Compound  Space group  System  Theory  Remark  Computed VBM–CBM gap [eV]  experiment
Na2CaHfTe4  #10  at 4 GPa  GGA-PBEsol  -  0.00  -
NaAsS2  C2/c  -  DSH  -  2.05  NaAsS2 (P21/c): band gap 2.23 eV
HfZrZnIn  #139  -  HISS  -  0.00  -
anatase TiO2  -  -  HSE  -  3.71  band gap 3.2 eV (anatase)
ordered In0.8Al0.2As  #44  -  B3LYP  -  0.91  -
Al4BNP4  #160  -  HISS  -  1.61  -
ordered In0.5Al0.5P0.75As0.25  #160  -  HSE  -  1.61  -
Ru2Si  #225  -  r²SCAN  -  0.00  -
Mg3BN3  P4/mmm  -1% biaxial strain in the (001) plane  HSE  -  1.37  -
ordered Cs1.5Rb0.5PdTe2  #5  at 1 GPa  HSE  -  1.26  -
SrCdCu4O6  #25  +2.4% biaxial strain in the (001) plane  GGA-PBEsol  -  0.00  -
ordered PtS1.5Te0.5  #156  -  HSE06+D3(BJ)  doubtful: it relaxed to a cell whose proportions differ from the given one's by over 8%  0.00  -
ordered Sn0.75Si0.25O2  #12  -  HSE  -  3.25  -
CVMo  #10  -  HSE  -  0.00  CVMo (hexagonal): band gap 0 eV (a metal, no gap)
Ba2FeWO6  #225  -  LAK  -  0.00  -
Cs2PdH2  #139  -  r²SCAN  -  1.58  -